Calculated properties

r2SCAN+rVV10 predicts that Sr3Zr2O7 (space group No. 68) has an elongation ratio of the Wulff shape of 1, a flatness of the Wulff polyhedron of 1.191, a dominant facet family's share of the equilibrium crystal shape (ECS) area of 39 %, a Wulff-averaged surface energy of 1.14 J/m², a formation energy ΔEf for a 5 nm crystallite of -3.391 eV/atom and a particle sphericity from the Wulff construction of 0.88.
DFT-r2SCAN predicts that Ni3Pt2Sn4 (space group No. 156) has a G of 56 GPa and a Young's modulus of 149 GPa.
DFT-r2SCAN predicts that a (0001)-oriented Lu2Zn17 surface (space group No. 166) has a ΔE_ads of undissociated N2 at the r²SCAN level of -0.51 eV.
DFT-HSE06 gives Na2Ni(C3H2O3N3)4·6H2O (space group P-1) a theoretical smallest direct band-gap energy Eg,dir of 4.82 eV.
DFT-HSE06 predicts that Cu2CdSiS4 (space group I-42m) has a theoretical smallest direct band-gap energy Eg,dir of 2.30 eV, a theoretical band gap including spin-orbit coupling of 2.29 eV, a density of 4.23 g/cc and an energy relative to the most stable decomposition products of -28 meV/atom. Measurements on Cu2CdSiS4 (Pmn21) find an optical gap of 2.52 eV (at an unstated temperature, by diffuse reflectance spectroscopy). Measurements on Cu2CdSiS4 (orthorhombic, Pmn21) find a band gap of 2.45 eV and a density of 4.27 g/cm³ (X-ray density).
DFT-r2SCAN gives Li60Ta11VO60 (space group No. 12) a density of 4.47 g/cc, an energy relative to the most stable decomposition products of 13 meV/atom and a cohesive energy of 5.20 eV/atom.
DFT-r2SCAN gives SnIrSe (space group No. 61) an energy separation to the next band at the valence band maximum of 0.35 eV.
r2SCAN with spin-orbit coupling gives Zn2Sn2Sb3P (space group No. 5) a VBM spin splitting (r2SCAN) of 59 meV, a r2SCAN k-linear spin-splitting coefficient at the VBM of 4.12 eV Å, a Rashba-like share of the spin pattern at the top of the valence band (r2SCAN meta-GGA) of 55 %, a single-axis spin fraction at the valence band edge in r²SCAN of 99 % and an overall proportion of VBM spin polarization along one axis from r2SCAN of 92 %.
DFT-r2SCAN gives the (112) surface of ScCo2Ni2InSn2 (space group P-4m2) a surface formation energy of 1.0 J/m².
r2SCAN+rVV10 gives a (100)-oriented Zr8ON2 surface (space group No. 12) an electron work function of 3.5 eV.
an optimally tuned hybrid (PBE-based) gives BaAu2SnS4 (space group No. 20) a tuned short-range Hartree–Fock exchange fraction of 26.5 % and a second central moment of the Wannier function used in the tuning procedure of 2.42 Å².
DFT (LDA) gives Zr48CoSi15 (space group P1) a G of 54 GPa and a Young's modulus of 141 GPa.
DFT-r2SCAN gives the (100) surface of Sc9Sb5O5 (space group P4/n) a ΔE_ads of undissociated H2 at the r²SCAN level of -0.24 eV.
DFT-r2SCAN predicts that Ta4AlC3 (space group P63/mmc) has a heat of formation of -0.7 eV/atom.
r2SCAN+rVV10 gives cobalt sulfarsenide (CoAsS) (space group No. 31) a Wulff-averaged surface energy of 1.418 J/m².
DFT-r2SCAN predicts that interstitial Fe (Fe_i) in hafnium oxide (HfO2) (space group No. 29) has a Fe binding energy (one added atom) of -4.90 eV, a volume occupied by a single inserted Fe atom of 10.3 Å^3 and a change in total magnetic moment of the cell on adding one Fe atom of 2 μ_B.